Calculated properties

r2SCAN meta-GGA run on Sn2Nb2O7 (C2/m) finished: static permittivity = 46.6
r2SCAN meta-GGA run on MgTlF3 (Pm-3m), at 4 GPa finished: static permittivity = 13.1
DFT (PBEsol) run on AlN (F-43m) finished: static permittivity = 8.6 [observed: AlN (F-43m): static permittivity = 8.07 (film, from the ellipsometric dielectric function)]
r2SCAN meta-GGA run on rhombohedral BaTiO3 (R3m), +1.5% uniaxial strain along [11-20] finished: static permittivity = 239.7 [observed: unstrained BaTiO3 (trigonal, R3m): static permittivity = 500 (173 to 203 K, approximate, below 1e8 Hz)]